Computed values

Crystal; Symmetry; System; Theory; Remark; Bulk modulus [GPa]; expt.
hexagonal Au₂NiPt; #187; -; MACE-MPA-0 (machine-learned potential); -; 172; -
cubic gallium antimonide; -; under 4 GPa pressure; PET-OMat-S+D3(BJ) (machine-learned potential); -; 67; GaSb (F-43m) at ambient pressure: bulk modulus 57 GPa
BiVO4; Cmmm; -; MACE-MPA-0 (machine-learned potential); doubtful: it relaxed to a cell whose proportions differ from the given one's by over 8%; 164; BiVO4 (C2/c): bulk modulus 150 GPa
B1 magnesium oxide; -; -; SevenNet-0 (machine-learned potential); -; 130; bulk modulus 162.2 GPa (periclase, adiabatic, ultrasonic)
B4Al2P5As; Pmm2; -; PBEsol; -; 126; -
cubic CoSn; #221; -; r2SCAN; -; 135; -
rock-salt manganese telluride; -; at the lattice parameters of CrTe; PBE; -; 44; unstrained MnTe (P63/mmc): bulk modulus 54 GPa
Sn3C2Ge; P3m1; -; PET-MAD-S 1.6 (machine-learned potential); -; 89; -
diamond (carbon); -; -; rVV10; -; 427; bulk modulus 442 GPa (cubic, 298 K)
NbW2C2N; P3m1; -; PET-OMat-S (machine-learned potential); -; 352; -
MnSnN2; C2/m; -; MACE-MPA-0 (machine-learned potential); -; 123; -
half-Heusler AuScSn; -; -; PET-MAD-S 1.6 (machine-learned potential); -; 93; -
rhombohedral Pb₅S₅Se₂Sn₂; #160; -; PET-OMAD-S (machine-learned potential); -; 53; -
trigonal AlGa₃N₄; #156; -; PET-OMAD-S+D3(BJ) (machine-learned potential); -; 193; -
KNbCl6; F-43m; -; PBE+D3(BJ); -; 12; -
orthorhombic CoCuNiPt; #47; -; EAM (force field); -; 189; -
monoclinic HfO₄W; #7; -; SevenNet-0 (machine-learned potential); -; 153; -
cubic AgNbRu₂; #225; -; PBEsol; -; 238; -
orthorhombic Mg₇Se₈Zn; #65; -; PBEsol; -; 67; -
cubic Cu₃Ni; #221; -; PET-OMAD-S (machine-learned potential); -; 165; -
rhombohedral N₅Ta₃Zr₂; #166; -; MACE-MPA-0 (machine-learned potential); -; 308; -
cubic K₃O₁₂W₄; #229; -; PET-OMAD-S (machine-learned potential); -; 217; -
tetragonal GeHf₂Se₂Si; #115; -; PBEsol; -; 123; -
TiV2NbO8; Immm; -; SevenNet-0 (machine-learned potential); -; 222; -